formula  symmetry  case  method  remark  theoretical bandgap energy [eV]  experimental value
Ba2ZrTiO6  Fm-3m  -  HSE06  -  3.89  Ba2ZrTiO6 (alloy, Pm-3m): band gap = 3.3 eV (diffuse reflectance)
Te3O4  Pmmm, #47  -  PBE+D3(BJ)  doubtful: the gap is so narrow that the bands may be crossed or inverted  0.04  -
NiAs-type PtSn  -  -2% [11-20] uniaxial strain  r²SCAN  -  0.00  unstrained PtSn (B8_1, P63/mmc): band gap = 0 eV (a metal, no gap)
tungsten telluride  -  two-dimensional crystal  HSE06@PBE  -  1.47  -
W4S5Se3  Cm  Cm order with 45% unlike pairs  HSE06@PBE  -  1.30  -
In4Ga2P3As3  Cm, #8  -1% [001] uniaxial strain  PBE0@PBE  -  1.45  -
Al3Ga3N4As2  Amm2  on the lattice of Al3Ga3N4P2  optB88-vdW  -  0.00  -
Mg3CdZn2O6  Cm, #8  -1% biaxial strain parallel to (001)  PBE0@PBE  -  3.65  -
Co6Cd2CN  P4/mmm, #123  -  r²SCAN  -  0.00  -
InGaSe2  -  two-dimensional crystal  PBE+D3(BJ)  -  1.60  -
Rb3K3Ag2O2  P-4m2, #115  -  PBE+U  -  0.22  -
calcite-type gallium borate  -  -  HSEsol  -  5.65  -
In2SeS  P-6m2, #187  -  LDA  -  0.21  -
GeSi2N4  Pm, #6  +0.5% [100] uniaxial strain  HSE06@PBE  -  4.98  -
Ti8CN3  C222  +2.4% biaxial strain in the (001) plane  r²SCAN  -  0.00  -
lithium barium fluoride  Pm-3m, #221  -  GW (G0W0 from LDA)  -  10.16  band gap = 9.8 eV
SnGeO4  P-42_1m, #113  +4.5% shear deformation between [001] and [110]  GLLB-SC  -  2.89  -
SnSO4  Pnma  at 6 GPa  HSE06@PBE  -  4.69  -
aluminum antimonate  P3_121, #152  -  HSE06@PBE  -  4.65  -
zinc-blende GaSb  F-43m  +2% biaxial strain in the (001) plane, other dimensions held  LDA  -  0.00  unstrained GaSb (zincblende, F-43m): band gap = 0.75 eV (300 K)
GaAlS3  Cm, #8  using the GaAlSe3 cell parameters  GGA-PBEsol  -  0.35  -
2H-silicon carbide  -  hexagonal wurtzite as starting point  GW (G0W0 from PBE)  -  3.17  band gap = 3.3 eV (2H, indirect)
Mg2SnSe6O  -  sheet  HSE06  -  2.48  -
HfPtSi  Pnma, #62  +1% biaxial strain parallel to (001)  WC  -  0.00  -
hexagonal lithium peroxide  P6_3/mmc, #194  +1.6% [11-20] uniaxial strain  HSE06@PBE  -  4.23  unstrained LiO (P63/mmc): optical gap = 3.0 eV (powder, 295 K, UV/Vis diffuse reflectance)
diamond-cubic Ge  Fd-3m  -  HSE06  -  0.18  -
Pb2SnTiO6  P4/mmm  -  GGA-PBE  -  1.85  -
SnGeO2  P4/nmm  +1.5% biaxial strain in the (001) plane  vdW-DF-cx  -  0.86  -
hafnium ditelluride  P-3m1, #164  under uniaxial strain of -4.5% in the [1-100] direction, other dimensions fixed  r2SCAN+rVV10  -  0.00  -
scheelite-type silver pertechnetate  -  under uniaxial strain of +3% in the [001] direction, other dimensions fixed  HSE06  -  2.84  -
hafnium dioxide  Pca2_1, #29  under uniaxial strain of +2% in the [100] direction, other dimensions fixed  HSE06@PBE  -  6.29  unstrained HfO2 (phase not stated): band gap = 5.5 eV (bulk)
Pb2NbTiO6  P4/mmm, #123  -  HSE03  -  0.00  -